Computed values

| formula | space group | functional | calculated energy gap [eV] | measured |
|---|---|---|---|---|
| orthorhombic Cr<sub>2</sub>MnO<sub>4</sub> | Pnma | hybrid DFT (HSE06) | 4.39 | Cr2MnO4 (Fd-3m): band gap = 2.5 eV (single crystal, 10 K, optical conductivity onset from reflectivity) |
| NpSe | Fm-3m | hybrid DFT (HSE06) | 0.00 | - |
| hexagonal BaK<sub>6</sub>O<sub>4</sub> | P6<sub>3</sub>mc | hybrid DFT (HSE06) | 3.14 | - |
| Sr3YIrO6 | R-3c | hybrid DFT (HSE06) | 3.89 | - |
| monoclinic Br<sub>7</sub>Na<sub>3</sub>Nb | Cm | hybrid DFT (HSE06) | 1.54 | - |
| orthorhombic Cl<sub>2</sub>CsO<sub>2</sub>P | Pnma | hybrid DFT (HSE06) | 6.33 | - |
| rhombohedral Ag<sub>3</sub>F<sub>8</sub>Mn | R-3 | hybrid DFT (HSE06) | 0.00 | - |
| tetragonal O<sub>5</sub>Ra<sub>3</sub>Ti | I4/mcm | hybrid DFT (HSE06) | 4.16 | - |
| orthorhombic AsHfTe | Immm | hybrid DFT (HSE06) | 0.00 | - |
| FrSb2S4 | P-1 | hybrid DFT (HSE06) | 1.96 | - |
| tetragonal Cl<sub>2</sub>F<sub>5</sub>Tl<sub>3</sub>Zn<sub>2</sub> | I4/mmm | hybrid DFT (HSE06) | 3.68 | - |
| Rb5Nb2S4Br9 | Immm | hybrid DFT (HSE06) | 2.71 | - |